First-principles data

HSE06 gives monoclinic MnSbF8 [C2] a calculated band-gap energy of 4.95 eV.
PBE predicts that orthorhombic AgBaSmTe3 [Cmcm] (no spin) (remark: 4f levels left out) has a calculated band-gap energy of 0.76 eV.
r2SCAN+D4 gives tetragonal LiAlSi2O6 [I-4] a calculated band-gap energy of 6.28 eV.
r2SCAN+rVV10 predicts that rhombohedral Rb2Mg(TeO3)2 [R-3m] has a calculated band-gap energy of 4.30 eV.
an optimally tuned hybrid with spin-orbit coupling predicts that MoSBr [F-43m] has a calculated band-gap energy of 1.67 eV.
r²SCAN gives cubic HfOs2 [Fd-3m] a calculated band-gap energy of 0.00 eV. As measured, HfOs2 (P63/mmc) has a band gap of 0 eV (a metal, no gap).
r2SCAN+U predicts that BaFe4O7 [Pmmn] has a calculated band-gap energy of 2.46 eV.
r2SCAN+rVV10 predicts that MgAl2Se4 spinel has a calculated band-gap energy of 2.16 eV.
r²SCAN predicts that cubic Ac2PdGe [Fm-3m] has a calculated band-gap energy of 0.00 eV.
PBE gives Li2BaMgAs2 [C2/m] (no spin) a calculated band-gap energy of 0.88 eV.
HSEsol predicts that tetragonal Cs2RbI3 [P4/mmm] has a calculated band-gap energy of 4.68 eV.
HSE06 with spin-orbit coupling predicts that cubic PbGeO3 [Pm-3m] has a calculated band-gap energy of 0.83 eV. In experiments on PbGeO3 (phase not stated), the optical gap is 3.94 eV (powder, nanostructure, flower-like microstructures of nanorods 100-300 nm wide, optical absorption edge).
HSE06 gives orthorhombic CsNaBiSb [P212121] a calculated band-gap energy of 0.44 eV.
HSE06 predicts that Cu2Mg3S4 [R-3m] has a calculated band-gap energy of 2.84 eV.
r2SCAN+rVV10 predicts that rhombohedral BiBO3 [R-3c] has a calculated band-gap energy of 2.97 eV.
r²SCAN predicts that hexagonal Ca2Ni12As7 [P-6] has a calculated band-gap energy of 0.00 eV.